Simulation summary

[GGA-PBEsol] rhombohedral bismuth aluminum oxide BiAlO3 (R3c), at the lattice parameters of BiFeO3 (remark: doubtful): reciprocal of the direction-averaged inverse hole effective mass = 2.416 m_0
[SevenNet-0 (machine-learned potential)] tetragonal strontium lead hafnium oxide SrPbHf2O6 (P4/mmm): arithmetic mean of the Voigt and Reuss shear moduli = 87.37 GPa, E_VRH = 223.2 GPa, second-order elastic constant C11 = 323.9 GPa, second-order elastic constant C12 = 89.49 GPa, second-order elastic constant C13 = 88.98 GPa, second-order elastic constant C33 = 322.8 GPa
[TASK] rhombohedral Gd6UO12: max. atomic spin moment m_s = 6.742 μ_B
[r²SCAN] trigonal strontium silver iron fluoride SrAgFeF6 (P-31c): net spin moment = 0.56 μB/atom
[rev-vdW-DF2] tetragonal NiO (nickel(II) oxide) (I4/mmm), parallel magnetic moments: D(E) averaged from about 0.4 eV below to about 0.4 eV above E_F = 0.835 states/eV per atom, spin polarization near E_F = -18.36 %, max. atomic spin moment m_s = 1.064 μ_B [measured: NiO (rock salt, Fm-3m): ordered moment 2 μB (for Ni)]
[mBJ] NaBiTi2O6 (R3), +2.4% biaxial strain in the (0001) plane, other dimensions held: reciprocal of the direction-averaged inverse hole effective mass = 3.474 m_0
[HSE] rhombohedral titanium gallium carbide Ti2GaC (R3m), +1% [1-100] uniaxial strain: mean atomic volume = 13.6 A^3/atom
[vdW-DF2] hexagonal ordered NaSe0.5S0.5 (P6_3mc), -1.6% biaxial strain parallel to (10-10): electron effective mass m* = 0.39 m_0
[SevenNet-l3i5 (machine-learned potential)] CaMg2Pt (Cmcm): arithmetic mean of the Voigt and Reuss shear moduli = 16.14 GPa, E_VRH = 43.10 GPa, Poisson's ratio (Hill) = 0.335, polycrystalline longitudinal elastic wave velocity v_l = 3.566 km/s, transverse elastic wave velocity in the polycrystal = 1.775 km/s, Debye temperature from elastic wave velocities = 208.5 K
[MACE-MPA-0 (machine-learned potential)] orthorhombic gadolinium tungsten oxide GdWO4 (Cmmm): arithmetic mean of the Voigt and Reuss shear moduli = 63.45 GPa, E_VRH = 167.9 GPa, Poisson's ratio (Hill) = 0.323, polycrystalline longitudinal elastic wave velocity v_l = 5.507 km/s, transverse elastic wave velocity in the polycrystal = 2.815 km/s, Debye temperature from elastic wave velocities = 389.6 K
[r2SCAN+SOC] tetragonal intermetallic Ag8Ga (I4/mmm) (remark: doubtful): D(E) averaged from about 0.2 eV below to about 0.2 eV above E_F = 0.285 states/eV per atom
[GGA-PBEsol] tetragonal ordered Hf0.5Zr0.5O2 (P-4m2), biaxially strained by +2.4% in the (001) plane, cell otherwise fixed: calculated VBM–CBM gap = 3.80 eV
[HSE] orthorhombic ordered InP0.4Sb0.6 (Imm2): calculated VBM–CBM gap = 0.30 eV
[r²SCAN] defect chalcopyrite manganese gallium selenide, ++−− spin pattern: max. atomic spin moment m_s = 4.234 μ_B, energy difference ΔE with respect to the FM-initialised solution = -3.378 meV per Mn atom [measured: MnGa2Se4 (I-4): ordered moment 4.8 μB (for Mn, neutron powder diffraction at 4.2 and 3 K)]
[PBEsol+SOC] CsGdO2 (P63/mmc), +4.5% biaxial strain in the (0001) plane: net spin moment = 1.74 μB/atom
[OFR2] Sc4PAsBi2 (P2/m), -3% biaxial strain in the (010) plane, other dimensions held: D(E) averaged from about 0.2 eV below to about 0.2 eV above E_F = 0.227 states/eV per atom, E_strained − E_unstrained = 26.81 meV per atom, average in-plane stress (σ_xx + σ_yy)/2 (tensile > 0) = -6.700 GPa